{"compound": "NiClI", "system": "2D slab, biaxially strained in plane by +0.5%", "method": "vdW-DF2", "calculated band gap [eV]": 0.47}
{"compound": "CdCl2-type cobalt chloride", "system": "[11-20] axis strained uniaxially by +1.6%", "observed": "unstrained CoCl2 (R-3m): optical gap 3.35 eV (single crystal, charge-transfer absorption edge)", "method": "LDA+U", "calculated band gap [eV]": 2.76}
{"compound": "monoclinic Ta6O", "space_group": "C2/m", "system": "(001) biaxial strain, ε = -3%", "method": "GGA-PBE", "calculated band gap [eV]": 0.00}
{"compound": "trigonal Ni2CuAl2", "space_group": "P3m1", "method": "GGA-PBE", "calculated band gap [eV]": 0.00}
{"compound": "hexagonal W6CdSiSe6", "space_group": "P-6", "method": "LDA", "calculated band gap [eV]": 0.00}
{"compound": "ScInO3", "space_group": "R3c", "system": "-3% biaxial strain in the (0001) plane", "method": "PBE0", "calculated band gap [eV]": 5.11}
{"compound": "trigonal VMoS2", "space_group": "P-3m1", "method": "GGA-PBEsol", "calculated band gap [eV]": 0.00}
{"compound": "monoclinic InGa3Al2N6", "space_group": "Pm", "system": "[010] axis strained uniaxially by -1%", "method": "HSE06@PBE", "calculated band gap [eV]": 2.64}